First-principles data

With PBEsol, we obtain for InAl3P2As2 (Pmm2) (under biaxial strain of +1.5% in the (010) plane) a longest Al bond length in the first coordination shell of 2.480 Å and a strain perpendicular to the (010) plane of -0.942 %.
Calculations on Fe4Co3Pd (P4/mmm) with AM05 yield an E_form of 0.00 eV atom⁻¹.
With SevenNet-l3i5 (machine-learned potential), we obtain for Sr2PNbO6 (P4/mmm) a Voigt–Reuss–Hill shear modulus of 74.90 GPa, an E_VRH of 192.8 GPa, an elastic tensor component C11 of 281.6 GPa, an elastic tensor component C12 of 88.42 GPa, an elastic tensor component C13 of 84.38 GPa and an elastic tensor component C33 of 282.2 GPa.
Calculations on Nb2Ti3N5 (I4/mmm) (+1% [100] uniaxial strain) with rSCAN yield a computed electronic band gap of 0.00 eV.
Calculations on Sc2AgAl (F-43m) with PET-MAD-S 1.6 (machine-learned potential) yield an E_form of -0.09 eV atom⁻¹.
Calculations on purple gold (AuAl2) (at a pressure of 16 GPa) with rev-vdW-DF2 yield a computed electronic band gap of 0.00 eV. Experiment gives AuAl2 (Fm-3m) at ambient pressure a band gap of 0 eV (a metal, no gap).
Calculations on MgZn2O3 (P-3m1) with GW (G0W0 from PBE) yield a computed electronic band gap of 3.11 eV. When MgZn2O3 (alloy, P63mc) is measured, the band gap is 3.99 eV (film, optical transmission).
Calculations on GeSn7 (P-43m) (-1.6% [110] uniaxial strain) with PBEsol yield an average DOS within approximately ±0.2 eV of the Fermi level of 0.076 states/eV per atom, an E_strain of 1.732 meV/atom and a uniaxial tensile stress (negative in compression) of -0.990 GPa.